We ran HISS on In2SiO [I-42d] and found that its atomic volume is 20.8 Å³ per atom.

As measured, NiSi (Pnma) has a volume of 12.09 Å³/atom (diffraction). When MnP-type NiSi [Pnma] is calculated with HSE06, the atomic volume is 11.8 Å³ per atom.

When Cs2MgPbTe4 [I-42m] is calculated with r2SCAN, the atomic volume is 40.8 Å³ per atom.

We ran r2SCAN+SOC on Tl2HfZrS4Cl2 [Pm] and found that its atomic volume is 26.7 Å³ per atom.

We ran PBEsol on MnP-type RuP and found that its atomic volume is 13.2 Å³ per atom.

When TaWSe3Te [P3m1] (-1.5% biaxial strain in the (0001) plane) is calculated with rVV10, the atomic volume is 22.9 Å³ per atom.

Measurements on unstrained V3Pt (Pm-3n) find a volume of 13.95 Å³/atom (diffraction). We ran MEAM (force field) on A15 V3Pt [Pm-3n] (+0.75% uniaxial strain along [110]) and found that its atomic volume is 14.0 Å³ per atom.

When Ba2SeS2 [C2/m] is calculated with r2SCAN, the atomic volume is 31.3 Å³ per atom.

When In2Ge2Ga2Te5Se [Amm2] is calculated with r2SCAN, the atomic volume is 27.5 Å³ per atom.

We ran HSE06 on CdBePH [P3m1] and found that its atomic volume is 13.5 Å³ per atom.

We ran r2SCAN+rVV10 on Ba2Au4AlGaGe2 [C222] and found that its atomic volume is 22.7 Å³ per atom.

We ran HSE06 on ScZrGa4 [F-43m] and found that its atomic volume is 17.2 Å³ per atom.

We ran rVV10 on trigonal GeSb4Te7 (uniaxial [1-100] strain of +2.4%) and found that its atomic volume is 33.4 Å³ per atom.

We ran HSE06 on GaB2 [P6/mmm] and found that its atomic volume is 9.3 Å³ per atom.

When NiAs-type ScTe [P63/mmc] (+1% biaxial strain in the (11-20) plane) is calculated with HISS, the atomic volume is 25.7 Å³ per atom.

We ran BLYP on MgHfIrZn [F-43m] and found that its atomic volume is 17.2 Å³ per atom.